Computed values

## monoclinic PdSO4 (C2/c)
r2SCAN meta-GGA results
crystallographic density Dx: 3.95 g cm⁻³
energy relative to the most stable decomposition products: 9 meV/atom
atomization energy per atom: 4.13 eV atom⁻¹

## NaPtB (P213)
r2SCAN meta-GGA results
formation enthalpy: -0.2 eV atom⁻¹

## trigonal AgHg2SbF6 (P-31m)
r2SCAN+rVV10 results
cell volume per atom: 16 Å3/atom

## tetragonal TiTcRuSb (P4/nmm)
r2SCAN+rVV10 results
net spin moment: 0.0 μB/atom

## MgS2 (Pa-3), temperature: 300, carriers: holes, doping: 19
r2SCAN's bands with HSE06's correction to the gap (with spin-orbit coupling) results
calculated band gap in the presence of spin-orbit coupling: 3.53 eV

## parkerite-type Rh3Bi2S2
r2SCAN meta-GGA results
spin polarization of the current (negative for minority spin): 0.0 %
minimum plasma frequency over all directions: 1.83 eV
highest Drude plasma frequency along any direction: 2.96 eV
ρλ figure of merit: 34.4 10⁻¹⁶ Ω m²
resistivity times electron mean free path along the axis where the product is smallest: 24.6 10⁻¹⁶ Ω m²
ρλ along the worst axis: 61.3 10⁻¹⁶ Ω m²

## tetragonal KInS2 (I-42d)
r2SCAN meta-GGA results
cell volume per atom: 29 Å3/atom
experimental value: KInS2 (C2/c): volume = 27.91 Å³/atom (diffraction)

## SrCa2In2Ge (Cmcm)
r2SCAN meta-GGA results
solar absorptance αs (flat surface): 51 %
−ε1/ε2 at 532 nm: 0.00
optical reflectivity at a wavelength of 532 nm: 48 %
visible light transmittance of a film 10 nm thick: 27 %
reflectance contrast between polarisations at 532 nm: 27 points

## hexagonal CsSb4O6I (P6/mmm)
r2SCAN+rVV10 results
net spin moment: 0.0 μB/atom

## tetragonal LiLaO2 (P4/nmm)
r2SCAN meta-GGA results
high-frequency dielectric constant: 4.39

## tetragonal LiSrH2Br (P4mm)
r2SCAN meta-GGA results
calculated energy band gap: 3.8 eV

## tetragonal BePdS2 (P4_2/mmc), temperature: 300
Boltzmann equation in r2SCAN results
directionally averaged lattice contribution to the thermal conductivity at 300 K (DFT, r2SCAN): 53.2 W/(m·K)